## BaHCl3 (space group P21/m)
an estimate of Ce³⁺'s light (r²SCAN+U ΔSCF and a learned potential's force constants) results
predicted Stokes shift ΔS of the Ce³⁺ activator: 0.36 eV
est. emission FWHM per band (Ce³⁺ doublet, 300 K): 233 meV